Calculated properties

Calculations on IrRu3Si4 (space group Pm, no. 6) with DFT (r2SCAN) (remark: doubtful: it includes the strain energy of another functional's geometry) yield an E_f of -0.6 eV atom⁻¹.

With PET-OMat-S (machine-learned potential), we obtain for CsAg3S2 (space group C2/m, no. 12) a volume of 25 Å³ per atom. Measurements on it find a volume of 24.09 Å³/atom (diffraction).

Calculations on NaMgF3 (space group Pnma, no. 62) (+2.25% biaxial strain in the (001) plane) with DFT (r2SCAN) yield a computed smallest valence-to-conduction band gap at the same k-point of 7.826 eV.

Calculations on Li2CoMn3O8 (space group R3m, no. 160) (+1% biaxial strain in the (0001) plane, other dimensions held) with BLYP+U yield a net magnetic moment μ of 0.4 μB/atom.

Calculations on LiCuTa2O6 (space group R3, no. 146) with DFT (PBE) yield an E_f of -2.4 eV atom⁻¹.

With DFT (PBE), we obtain for La2ScYO6 (space group P4/mmm, no. 123) (remark: doubtful: it includes the strain energy of another functional's geometry) an E_f of -3.1 eV atom⁻¹.

With LDA (VWN), we obtain for a sheet of CrSe2 (+4% uniaxial strain in its plane, at right angles to a shortest lattice vector, other dimensions held) a net magnetic moment μ of 0.7 μB/atom.

With DFT (PBE), we obtain for PbSn (space group I-4m2, no. 119) a lattice parameter along the a axis of 6.096 Å, a length of lattice vector c of 3.299 Å, a calculated density of 8.829 g/cm3 and an average nearest-neighbor distance of 3.158 Å.

With DFT (r2SCAN), we obtain for Zr2WSiO8 (space group R3m, no. 160) (remark: doubtful: a missing or small moment may come from starting with too little spin, or none) an average DOS within approximately ±0.4 eV of the Fermi level of 0.342 states/eV per atom.

Calculations on ilmenite-type CdSnO3 with SevenNet-l3i5 (machine-learned potential) yield a volume of 14 Å³ per atom.

Calculations on LaFeSi (space group P4/nmm) (+1% uniaxial strain along [110]) with MACE-MPA-0 (machine-learned potential) yield a volume of 20 Å³ per atom.

With DFT (r2SCAN), we obtain for Na2HgI4 (space group I-4, no. 82) (on the lattice of Ag2HgI4) a computed E_gap of 2.6 eV.

With SevenNet-0 (machine-learned potential), we obtain for TaNbO4 (space group Pmn21, no. 31) a volume of 12 Å³ per atom.

With DFT (PBEsol), we obtain for fcc W (remark: doubtful: the cell is unstable against strain in DFT) a C11 of 80.33 GPa, a C12 of 411.5 GPa and a C44 of -131.8 GPa.

With r2SCAN+rVV10, we obtain for HfPd3 (space group R-3m, no. 166) (on the lattice of HfNi3) an average DOS within approximately ±0.4 eV of the Fermi level of 0.170 states/eV per atom.

Calculations on RuFeP6O18 (space group P-1) with PBE+U yield a lattice parameter along the a axis of 5.155 Å, a lattice constant b of 7.182 Å and a length of lattice vector c of 10.57 Å.